Simulation summary

BaFeCoP$_{2}$ (space group C2) was studied in HISS, where its density of electronic states g(E) within roughly 0.4 eV on either side of the Fermi level equals 0.261 states/eV per atom.
TiNbPd$_{8}$ (space group P4/m) (under 4 GPa) was studied in PET-MAD-S 1.6 (machine-learned potential), where its mean atomic volume equals 14.8 Å^3/atom.
CuAuLi$_{8}$ (space group I4$_{1}$/a) (biaxially strained by +1% in the (001) plane, cell otherwise fixed) was studied in r2SCAN, where its average nearest-neighbor distance equals 2.741 Å, its smallest first-neighbour distance of gold equals 2.792 Å and its longest Au–neighbour distance in the first coordination sphere equals 2.823 Å.
Within r2SCAN, L12 Ti$_{3}$Au is found to have a formation enthalpy of -0.27 eV/atom.
Within PET-OMat-S (machine-learned potential), Pb$_{4}$PtSe$_{2}$Te$_{3}$ (space group I4mm) (remark: without LO-TO splitting) is found to have a maximum zone-center phonon frequency (no LO-TO splitting) of 170 cm-1.
Within HSE06+D3, CClN (space group I4mm) (under 1.5 GPa) is found to have a mean atomic volume of 20.8 Å^3/atom. Experimentally, CClN (Pmmn) at ambient pressure has a volume of 21.63 Å³/atom (diffraction).
Within r2SCAN, K$_{4}$Na$_{2}$PBi (space group P$\bar{6}$m2) is found to have a calculated E$_{g}$ of 0.42 eV.
Within revTPSS, HfMo3Se2Te6 (space group P3m1) (remark: doubtful: it includes the strain energy of another functional's geometry) is found to have a formation enthalpy of -0.49 eV/atom.
V5Pd (space group C2/m) (-1.5% biaxial strain in the (001) plane) was studied in WC, where its density of electronic states g(E) within roughly 0.2 eV on either side of the Fermi level equals 0.908 states/eV per atom.
Within HSE06, HfZrTaNbSn2 (space group Aem2) is found to have a density of electronic states g(E) within roughly 0.4 eV on either side of the Fermi level of 0.420 states/eV per atom.
Within PBEsol, Ca$_{3}$Cu$_{2}$O$_{4}$Cl$_{2}$ (space group I4/mmm) is found to have a mean atomic volume of 14.0 Å^3/atom.
Within MACE-MPA-0 (machine-learned potential), Pt$_{2}$P (space group P4/mmm) is found to have a Debye temperature from elastic constants of 201.2 K.
Ag3HfF7 (space group R3m) was studied in HSE06 (remark: doubtful: it includes the strain energy of another functional's geometry), where its formation enthalpy equals -2.43 eV/atom.
Mn$_{6}$ZnSn (space group P$\bar{6}$m2) was studied in PET-OMat-S (machine-learned potential) (remark: not the ground state), where its formation enthalpy equals 0.12 eV/atom.
TiSn$_{3}$S$_{4}$Te$_{4}$ (space group C2) (biaxially strained by +1.5% in the (100) plane, cell otherwise fixed) was studied in PET-MAD-S 1.6 (machine-learned potential), where its E$_{strain}$ equals 3.050 meV per atom and its mean in-plane normal stress in the tension-positive convention equals 1.099 GPa.
Within PBEsol, GdAgOTe (space group P4/nmm) is found to have a G$_{Hill}$ of 37.96 GPa, an E$_{Hill}$ of 97.80 GPa, a stiffness matrix element C11 of 144.4 GPa, a stiffness matrix element C12 of 58.11 GPa, a stiffness matrix element C13 of 50.73 GPa and a stiffness matrix element C33 of 98.99 GPa.
Hf$_{2}$WSi$_{2}$Ge (space group Cmmm) was studied in PBEsol (remark: doubtful: it relaxed to a cell whose proportions differ from the given one's by over 8%), where its lowest zone-centre optic mode frequency (negative when imaginary) equals 44.40 cm-1.
Within PBEsol, V$_{11}$Co (space group Immm) (uniaxially strained by +2.4% along [001]) is found to have a density of electronic states g(E) within roughly 0.4 eV on either side of the Fermi level of 1.278 states/eV per atom, an E$_{strain}$ of 2.339 meV per atom and a uniaxial stress (+ tensile, − compressive) of 2.098 GPa.
Ti$_{4}$NiRh (space group P4/mmm) (under biaxial strain of -2% in the (001) plane) was studied in PBEsol, where its E$_{strain}$ equals 9.517 meV per atom and its mean in-plane normal stress in the tension-positive convention equals -4.700 GPa.
Ba$_{5}$BiAsO$_{2}$ (space group Cm) (in the Ba$_{5}$BiSbO$_{2}$ lattice) was studied in r2SCAN (remark: doubtful), where its hole effective mass m$_{h}$* harmonically averaged over directions equals 1.586 m_0.
Within PBEsol+DMFT, Fe2B (space group I4/mcm) (at 3 GPa) is found to have a max. long-lived d moment (PM state) of 0.836 μB, a largest instantaneous d-shell magnetic moment of 1.917 μB and an effective mass enhancement of 2.083.
Within r2SCANh, C$_{2}$H$_{6}$Cl$_{5}$SeTa (space group Cmc2$_{1}$) (biaxially strained by +2% in the (001) plane, cell otherwise fixed) is found to have a calculated E$_{g}$ of 3.28 eV.
Within r2SCAN+rVV10, Hf$_{3}$ZrS$_{6}$Se$_{2}$ (space group C2/m) (remark: doubtful) is found to have an electron band mass of 0.64 m_0.
CaWSe$_{4}$ (space group P2/c) was studied in HSE06, where its calculated E$_{g}$ equals 0.59 eV.